Simulation summary

When Mg(Zn)^{0} (3-fold site) in monoclinic MgScZn3 [P2_1/m, #11] (vs. pure elements, 40 atoms/cell) is calculated with PET-OMAD-S (machine-learned potential), the formation energy is 0.8 eV.

When the (100) surface of Nb5Sn [Cmmm] (9.2 Å film) is calculated with HSE06, the work function is 4.7 eV.

When v(Mg)^{0} in tetragonal MgYSn2 [I4/mmm, #139] (vs. pure elements, 36 atoms/cell) is calculated with SevenNet-0 (machine-learned potential) (remark: doubtful: it relaxed to a cell whose proportions differ from the given one's by over 8%), the formation energy is 0.4 eV.

We ran EAM (force field) on the (1 0 0) face of tetragonal TiAg4 [I4/m, #87] (film thickness 6.4 Å) and found that its surface energy is 1.2 J/m2.

We ran optB88-vdW on Mg substituting for Pt in A15 Nb3Pt [Pm-3n] (1 in 8) (remark: doubtful: it includes the strain energy of another functional's geometry) and found that its substitution energy is 2.3 eV.

We ran HISS+SOC on the (1 0 0) face of monoclinic silver gallium telluride [P2_1/c, #14] (film thickness 7.6 Å) and found that its ionization potential is 5.5 eV.

We ran PBEsol on the (0 1 0) face of orthorhombic Cd3Hg2S4Te [Imm2, #44] (film thickness 8.5 Å) and found that its ionization potential is 5.1 eV.

When tetragonal MgHfZrAg [P4mm, #99] is calculated with MACE-MPA-0 (machine-learned potential), the bulk modulus is 74 GPa.

We ran PBEsol on Nb(Cr) in tetragonal V4CrMn3 [P4/mmm, #123] (sublattice concentration 1/4) (remark: doubtful: the average over energy may be far from the value at the Fermi level itself, and can even change the other way) and found that its density of states within about 0.4 eV of the Fermi level is 0.605 states/eV per atom.

When Se(Cl) in rhombohedral Rb2AgCrCl6 [R-3, #148] (sublattice concentration 1/18) is calculated with r2SCAN+rVV10, the largest spin moment on one atom is 2.855 μB.

When Al substituting for Hg (site 2 of 2) in CdHg3Zn4Te8 [Pmm2] (1 in 6) is calculated with PET-OMAD-S (machine-learned potential), the substitution energy is -0.4 eV.

We ran PBEsol on trigonal Ni3Cu2Ga [P-3m1, #164] (remark: doubtful: the cell is unstable against strain in DFT) and found that its elastic constant C11 is 327.5 GPa, its elastic constant C12 is 155.3 GPa, its elastic constant C13 is 100.5 GPa, its elastic constant C33 is 379.5 GPa and its elastic constant C44 is 34.80 GPa.

We ran TPSS on H(i)^{0} in tetragonal Ti3Cu2Al [P4/mmm, #123] (vs. pure elements, 24 atoms/cell) (remark: doubtful: it includes the strain energy of another functional's geometry) and found that its formation energy is -0.3 eV.

We ran AM05 on monoclinic BaSr3Cu2As2O2 [Pm, #6] (remark: doubtful: it includes the strain energy of another functional's geometry) and found that its formation energy is -1.4 eV/atom.

We ran PBEsol on Ta5MoPt10 [Immm] and found that its volume is 16 Å³/atom.

When Ga2S5 [I4/m] is calculated with PBEsol, the electron effective mass is 0.26 m_e.

When LiO [P-6m2] is calculated with r2SCAN+D4, the volume is 8 Å³/atom. In the lab, LiO (P63/mmc) shows a volume of 8.47 Å³/atom (diffraction).

We ran AM05 on Ga2AlNP2 [I-4m2] and found that its hole mass (harmonic mean over directions) is 0.261 m_e.

We ran r²SCAN on GdSiO [C2/m] and found that its largest spin moment on one atom is 6.905 μB.

We ran r²SCAN on rhombohedral Sr8Ir4Co3Pt [R3m, #160] and found that its density of states within about 0.4 eV of the Fermi level is 0.649 states/eV per atom, its spin polarisation near the Fermi level is -34.46 % and its largest spin moment on one atom is 1.540 μB.

When tetragonal TiTa [P4/nmm, #129] is calculated with HSE06 (remark: doubtful: it includes the strain energy of another functional's geometry), the formation energy is 0.1 eV/atom.

When orthorhombic Ti6CoNi2Pd3 [Cmmm, #65] is calculated with r²SCAN, the volume is 14 Å³/atom.

When Hg(Cd) (site 2 of 2) in tetragonal Mg3Cd3Zn2Se8 [P-4, #81] (sublattice concentration 1/6) is calculated with r²SCAN, the lattice constant a is 5.949 Å, the lattice constant c is 11.89 Å, the mean distance from the doped site to its 4 nearest neighbours is 2.668 Å and the change in volume per atom is 0.144 %.

When the (0 1 0) face of monoclinic Cd2SeTe [Cm, #8] (film thickness 11.1 Å) is calculated with MS-B86bl, the ionization potential is 5.4 eV.

We ran HSE06 on cubic HfIrCoAl [F-43m, #216] and found that its calculated band gap is 0.0 eV.

When In substituting for Sc (8-fold site) in Sc5Si3 [P63/mcm] (1 in 30) is calculated with r2SCAN+SOC, the substitution energy is 1.7 eV.

We ran r²SCAN on a neutral Ba vacancy (9-fold site) in Ba2MgP2 [Cmc21] (30-atom cell) (remark: doubtful: the moment doesn't fit the electron count, so bands are partly filled on this k-mesh) and found that its net spin moment of the cell is 1.814 μB and its largest spin moment on one atom is 0.373 μB.

We ran PBEsol on In(Sn) (site 3 of 3) in tetragonal Ni5Sn7 [I4mm, #107] (sublattice concentration 1/21) and found that its substitution energy is -0.2 eV.

When the (0 1 0) face of orthorhombic Rb2Pd3S4 [Fddd, #70] (film thickness 5.4 Å) is calculated with LDA, the ionization potential is 3.7 eV.

We ran r²SCAN on the (1 0 0) face of stannite copper cadmium germanium selenide [I-42m, #121] (film thickness 8.6 Å) and found that its ionization potential is 5.6 eV.

When the (1 0 0) face of monoclinic Pt4Cu3Al [C2/m, #12] (film thickness 5.9 Å) is calculated with HSE06, the density of states within about 0.2 eV of the Fermi level is 0.246 states/eV per atom.

When Sn(In) in rhombohedral Zr2InC [R-3m, #166] (sublattice concentration 1/7) is calculated with r²SCAN, the lattice constant a is 3.365 Å, the lattice constant c is 22.43 Å, the mean distance from the doped site to its 12 nearest neighbours is 3.272 Å and the change in volume per atom is -0.234 %.